LaRhPdGa2 (space group P4/nmm) by OFR2 -> computed band gap 0.0 eV
RhCo(001) surface (space group I41/amd), 12.9 Å film by HSE -> computed band gap 0.0 eV
ScNi2Ga(110) surface (space group Fm-3m), 10.5 Å film by r²SCAN -> computed band gap 0.0 eV
TaPd3(100) surface (space group Pmmn), 4.5 Å film by HISS -> computed band gap 0.0 eV
ordered InAs0.5Sb0.5(110) surface (space group I-42d), 11.2 Å film by r²SCAN -> computed band gap 0.9 eV; vs measured: InAs0.5Sb0.5 (alloy, zinc blende, F-43m): band gap 0.11 eV (film, 5 K, magneto-infrared transmission)
Pd8AuSn6(0001) surface (space group R-3), 10.9 Å film by BEEF-vdW -> computed band gap 0.0 eV
RbK3Te2Br8I4 (space group Pm) by MN15 -> computed band gap 3.9 eV
ordered Ga2Se1.5Te1.5(010) surface (space group Cm), 4.0 Å film by HSE -> computed band gap 2.3 eV
Y5CuTe4(110) surface (space group I4/m), 20.1 Å film by r²SCAN -> computed band gap 0.0 eV
BaSiF6 (space group Fm-3m) by HISS+SOC -> computed band gap 10.1 eV
TaMnNiRh5 (space group Pmmm) by BEEF-vdW -> computed band gap 0.0 eV
MoPd5(010) surface (space group Cmmm), 17.4 Å film by r²SCAN -> computed band gap 0.0 eV
FeCo3Ni8 (space group P-31m), (10-10) surface, 3.7 Å film by HSEsol -> computed band gap 0.0 eV
Cs2TlMnCl6, thin film exposing the (110) face, about 8 Å thick (on the ordered crystal's own axes), with I for the outermost Cl by HSEsol -> computed band gap 0.0 eV
Ti6Bi2N(0001) surface (space group P-3m1), 4.8 Å film by vdW-DF2 -> computed band gap 0.0 eV
Mg2Zn3S3Te2 (space group R3m) by HSEsol -> computed band gap 1.4 eV